Calculated properties

HgZn₄SSe₄ in R3m, rhombohedral, biaxially strained by +0.5% in the (10-10) plane by HSE06 -> lattice constant c 50.24 Å, volumetric mass density 5.652 g/cm3, average nearest-neighbor distance ⟨dNN⟩ 2.458 Å, minimum first-shell distance around Se 2.464 Å, d_max from Se to its first coordination shell 2.634 Å, ε⊥ (normal to the (10-10) plane) -0.433 %
Lu₂Ga₂SiGe₃O₁₄ in C2/m, monoclinic by r²SCAN+D3(BJ) -> electron band mass 0.33 m0
HgIn₄P₄Se in R3m, rhombohedral by r²SCAN+SOC -> calculated direct band gap 0.574 eV
carborundum in P4₂/mnm, tetragonal, biaxially strained by -1.6% in the (001) plane by r²SCANh -> calculated Eg 3.02 eV; vs experiment: unstrained SiC (4H, P63mc): band gap 3.26 eV (below 5 K)
AuZn₄ in I4/mmm, tetragonal by HSE06 (remark: without LO-TO splitting) -> highest-frequency Γ mode without LO–TO splitting 184 cm-1
CuAu-ordered Ga2AsP in P-4m2, 1 + 1 superlattice by PBEsol -> average volume per atom 21.3 Å3/atom
LaPdTe in P-6m2, hexagonal by RPA@r²SCAN -> E_form -1.24 eV atom⁻¹
L10 AuCu in P4/mmm, tetragonal, uniaxial strain ε = +2% along [100] by AM05 -> average volume per atom 14.2 Å3/atom; vs experiment: unstrained AuCu (P4/mmm): volume 14.39 Å³/atom (diffraction)
CaYCuS₃ in C2/m, monoclinic by PBEsol -> softest optical mode frequency at q = 0 (negative if unstable) 39.32 cm-1
Cu₃Sn in I4/mmm, tetragonal by r²SCAN -> phonon contribution to the basal-plane electrical resistivity at room temperature 5.452 μΩ-cm, ρph(300 K) along c 6.252 μΩ-cm, electron-phonon interaction constant lambda 0.278, electron mean free path at room temperature 18.13 nm; vs experiment: Cu3Sn (Cmcm): resistivity 8.93 μΩ cm (polycrystal, 295 K, van der Pauw)
VWS₃Se in P3m1, trigonal, at the lattice parameters of TaWS₃Se by rVV10 -> net magnetic moment μ 0.15 μB/atom
CeFeGe₃ in I4mm, tetragonal, uniaxial strain ε = -1% along [001] by r²SCAN -> strain energy 0.898 meV per atom, applied uniaxial stress (σ > 0 for tension) -1.434 GPa